Simulation summary

With DFT (r2SCAN), we obtain for BiP₅ [P2₁/m] a volume of 22 Å³ per atom.

With r2SCAN+U, we obtain for UScCa₂O₆ [P2₁/c] a volume of 13 Å³ per atom.

Calculations on Tb9Sb5O5 [P4/n] with DFT (r2SCAN) yield a volume of 23 Å³ per atom. As measured, it has a volume of 22.62 Å³/atom (296 K, diffraction).

With DFT (r2SCAN), we obtain for HfPtSr₂O₆ [P2₁/c] a volume of 13 Å³ per atom.

Calculations on CeRu2Al10 [Cmcm] with DFT (r2SCAN) yield a volume of 16 Å³ per atom. Experimentally, it has a volume of 16.59 Å³/atom (293 K, diffraction).

With r2SCAN+rVV10, we obtain for CuSnN₂H₁₂O₆ [P1̄] a volume of 8 Å³ per atom. Measurements on it find a volume of 7.88 Å³/atom (diffraction).

Calculations on AlGa₂AsSe₃ [Cm] with r2SCAN+rVV10 yield a volume of 24 Å³ per atom.

Calculations on Fe₆La₁₂Sb [Im3̄] with DFT (r2SCAN) yield a volume of 29 Å³ per atom.

Calculations on In₂AgF₇ [R3̄m] with DFT (r2SCAN) yield a volume of 13 Å³ per atom.

Calculations on PaAgTl₂Te₄ [P2/m] with r2SCAN+rVV10 yield a volume of 33 Å³ per atom.

Calculations on Ca4BiSbS [I4mm] with r2SCAN+rVV10 yield a volume of 31 Å³ per atom.

Calculations on GaInCa [P6̄m2] with DFT (r2SCAN) yield a volume of 24 Å³ per atom.